At the HSE06 level, cubic barium titanate shows a volume of 12.6 Å3/atom. As measured, it has a volume of 13.14 Å³/atom (298 K, diffraction).
At the r2SCAN+D3(BJ) level, ordered In0.875Ga0.125Se (P3m1) shows a calculated widest DOS gap near the Fermi level EF of 0.772 eV and a calculated energy of the lowest unoccupied state relative to the highest occupied state of 0.772 eV.
At the HSEsol level, Sc4CdGa11 (P4/mmm) (dopant pair: middle) shows a density of states N(E) averaged over approximately EF ± 0.4 eV of 0.290 states/eV per atom.
At the PBEsol level, an yttrium-on-uranium substitution (Y_U) in U3As4 (I-43d) (substituted fraction x = 1/12) shows a unit-cell parameter a of 8.373 Å, an average distance from the impurity site to the 8 nearest atoms of 2.927 Å and a change in cell volume per atom of 0.277 %.
At the r²SCAN level, WPt3Cu2 (P4/mmm) shows a power reflection coefficient at 589 nm of 58.87 %, a refractive index at 589 nm of 3.137, an optical extinction coefficient at a wavelength of 589 nm of 3.660, a refractive index at 193 nm of 1.522 and an optical extinction coefficient at a wavelength of 193 nm of 2.045.
According to r²SCAN, ordered Al0.25Ga0.75SbO4 (C2) (remark: doubtful) has a hole effective mass mh* harmonically averaged over directions of 2.757 m0.
At the HSE06 level, Ca2LaGaN (Cmmm) shows a volume of 24.1 Å3/atom.
At the PBEsol level, a lutetium-on-neptunium substitution (Lu_Np) in NpCuPO (P4/nmm) (substituted fraction x = 1/8) shows a unit-cell parameter a of 3.717 Å, a unit-cell edge length c of 8.040 Å, an average distance from the impurity site to the 4 nearest atoms of 2.244 Å and a change in cell volume per atom of -0.313 %.
According to HSE06, ordered Cs0.5Rb0.5Ag3Te1.5S0.5 (Cm) has a VRH shear modulus G of 5.03 GPa, a Young's modulus (Voigt–Reuss–Hill average) of 12.76 GPa, a mixing energy relative to CsRbAg6Te4 and CsRbAg6S4 in the C2/m structure of 2.436 meV/atom, a Voigt-Reuss-Hill Poisson ratio ν_VRH of 0.269, a vL (polycrystal) of 1.846 km/s and a transverse sound velocity vt of the polycrystalline aggregate of 1.037 km/s.
At the LDA level, the cadmium oxide (0001) surface (P63/mmc) (slab thickness = 9.5 Å) shows an ionization potential (IP) of 5.61 eV.
According to BEEF-vdW, an indium-on-vanadium substitution (In_V) in NbVO5 (Pnma) (substituted fraction x = 1/4) has a largest local spin magnetic moment μ_spin of 0.449 μ_B.
According to r²SCAN, a tungsten-on-chromium substitution (W_Cr) in Hf2TiCrN4 (I-4m2) (substituted fraction x = 1/4) (remark: doubtful) has a ΔE_sub of 1.60 eV.